DFT results

1. SbTe4 (P4/mcc): DFT-PBE cell length a 6.474 Å, unit cell dimension c 8.073 Å, density ρ 6.205 g/cm³, nearest-neighbor distance averaged over all atoms 2.933 Å, min. Te–1NN distance 2.856 Å, longest Te bond length in the first coordination shell 2.856 Å
2. ordered ScIn0.5Al0.5O3 (P-6m2): SevenNet-0 (machine-learned potential) (remark: without LO-TO splitting) highest-frequency Γ mode without LO–TO splitting 776 cm-1
3. HfTi3NbN5 (R3m): DFT-PBE cell length a 3.074 Å, unit cell dimension c 37.68 Å, density ρ 7.837 g/cm³, nearest-neighbor distance averaged over all atoms 2.157 Å
4. ordered Ge0.25Si0.75O2 (P3), (0001)-plane biaxial strain: +2.4%, cell clamped out of plane: DFT-PBEsol nearest-neighbor distance averaged over all atoms 1.628 Å, min. Ge–1NN distance 1.724 Å, longest Ge bond length in the first coordination shell 1.739 Å
5. LuLa4Sc3Si4 (C2/m), under uniaxial strain of +0.5% in the [001] direction: PET-OMAD-S (machine-learned potential) volume per atom 25 Å³ per atom
6. In3Ga3WO12 (R3): DFT-PBE volume per atom 12 Å³ per atom
7. ordered Si0.5Ge0.5 (Cm), +0.8% equibiaxial strain in (001): CHGNet 0.3.0 (machine-learned potential) energy relative to the unstrained structure 0.469 meV per atom, average of the two in-plane principal stresses (tension taken as positive) 0.420 GPa
8. ordered Hf0.5Zr0.5N (P4/nmm), sheared by +3.6% between the [100] and [001] axes: vdW-DF-C09 DOS near EF (about ±0.2 eV) 0.295 states/eV per atom
9. ordered Zr0.25Ti0.75GeSi (C2): DFT (r2SCAN) heat of formation -0.4 eV atom⁻¹
10. Co4B3 (C2/c): DFT (LDA) volume per atom 8 Å³ per atom
11. MgCo2 (P63/mmc), spins alternating (11-20) planes: DFT-PBE (remark: doubtful: it includes the strain energy of another functional's geometry) ΔE vs. the FM-initialized calculation 62.02 meV per Co atom
12. W3SeO12 (P4): PET-OMat-S (machine-learned potential) volume per atom 13 Å³ per atom
13. CuCo7 (P4/mmm), (001)-plane biaxial strain: -1.5%, cell clamped out of plane: DFT-PBE nearest-neighbor distance averaged over all atoms 2.449 Å, min. Co–1NN distance 2.444 Å, longest Co bond length in the first coordination shell 2.544 Å
14. TaMoSn2S8 (Pmm2): rev-vdW-DF2 (remark: doubtful: it relaxed to a cell whose proportions differ from the given one's by over 8%) volume per atom 22 Å³ per atom
15. cubic BaCl2 (Fm-3m): PBE+D3(BJ) volume per atom 32 Å³ per atom [experiment: volume = 32.95 Å³/atom (diffraction)]
16. Pb3S2Se (P3m1), under 4 GPa: vdW-DF2 calculated electronic band gap 0.6 eV
17. NiPS3 (C2/m), +0.5% equibiaxial strain in (001): rev-vdW-DF2 magnetization M 0.0 μ_B/atom
18. ordered In0.5Ga0.5S (R3m): PBE+D3(BJ) volume per atom 24 Å³ per atom
19. TiSn2 (I4/mcm): DFT (LDA) DOS near EF (about ±0.2 eV) 0.795 states/eV per atom
20. ordered Ba0.5Ca0.5F2 (P4/mmm): PW91 calculated minimum direct energy gap 6.558 eV
21. Ni7Si4 (P-6m2), +3% biaxial strain in the (0001) plane: PET-OMat-S (machine-learned potential) volume per atom 12 Å³ per atom
22. HfZrSnSe6 (P3m1): PBE+D3(BJ) (remark: doubtful: the gap is so narrow that the bands may be inverted) harmonic mean of the directional hole effective masses 0.465 m_0
23. HfWC2 (R-3m): revTPSS DOS near EF (about ±0.2 eV) 0.273 states/eV per atom, mean magnitude of the group velocity on the Fermi surface 6.235 10⁵ m/s
24. cubic LaAlO3: GW (G₀W₀@PBE) calculated minimum direct energy gap 4.958 eV [experiment: LaAlO3 (R-3c): band gap = 5.6 eV (single crystal, optical measurement)]
25. B1 BaTe, under uniaxial strain of -3% in the [111] direction: PBE+D3(BJ) volume per atom 42 Å³ per atom [experiment: unstrained BaTe (Fm-3m): volume = 42.62 Å³/atom (diffraction)]
26. InLiO (C2/m), under 4 GPa: DFT (r2SCAN) DOS near EF (about ±0.4 eV) 0.117 states/eV per atom
27. WS2, two-dimensional crystal, biaxially strained in plane by -1%: GFN1-xTB (tight binding) calculated minimum direct energy gap 2.341 eV
28. Sr2PbTiO6 (P4mm): SevenNet-0 (machine-learned potential) (remark: doubtful: it relaxed to a cell whose proportions differ from the given one's by over 8%) Debye temperature ΘD from the average sound velocity 323.9 K
29. ScTaB2 (Pmn21), +0.75% uniaxial strain along [010]: DFT-PBEsol cell length a 3.132 Å, cell length b 6.479 Å, unit cell dimension c 4.695 Å, density ρ 8.629 g/cm³, nearest-neighbor distance averaged over all atoms 2.142 Å, min. Ta–1NN distance 2.386 Å
30. InSb-I, under uniaxial strain of +0.5% in the [111] direction: PBE+D3 volume per atom 36 Å³ per atom [experiment: unstrained InSb (F-43m): volume = 33.98 Å³/atom (diffraction)]
31. Hf2Zr4CB5 (P3m1), -2% uniaxial strain along [0001]: PET-OMat-S (machine-learned potential) energy relative to the unstrained structure 2.204 meV per atom, σ_uniaxial (tensile > 0) -2.456 GPa
32. Ba2ScTaO6 (P4/mmm), -1.2% biaxial strain in the (001) plane: DFT (r2SCAN) energy relative to the unstrained structure 4.830 meV per atom, average of the two in-plane principal stresses (tension taken as positive) -4.708 GPa